At the PBEsol level, hexagonal SnKAs in P63mc shows a volume of 31 Å³ per atom. Experimentally, it has a volume of 31.21 Å³/atom (diffraction).
At the SCAN+rVV10 level, rhombohedral FeScO3 in R-3c shows a volume of 11 Å³ per atom.
At the vdW-DF-cx level, rhombohedral CdCN2 (cadmium cyanamide) in R-3m (-1.6% biaxial strain in the (0001) plane) shows a volume of 13 Å³ per atom. In the lab, unstrained CdCN2 (R-3m) shows a volume of 13.10 Å³/atom (diffraction).
According to r2SCAN, orthorhombic Ru4O5 in Cmcm has a volume of 11 Å³ per atom.
At the PBEsol level, orthorhombic NiCo6Ti5 in Immm shows a volume of 12 Å³ per atom.
According to PET-OMat-S (machine-learned potential), orthorhombic Al3Cu2NiHfSc2 in Amm2 (+3.6% biaxial strain in the (001) plane) has a volume of 17 Å³ per atom.
According to r2SCAN+D3(BJ), monoclinic C5H14ClN3 in P21/c (at 4 GPa) has a volume of 7 Å³ per atom. In experiments on C5H14ClN3 (P21/c) at ambient pressure, the volume is 8.96 Å³/atom (143 K, diffraction).
At the r2SCAN+SOC level, orthorhombic PtNiMo2 in Pmm2 (at 2 GPa) shows a volume of 14 Å³ per atom.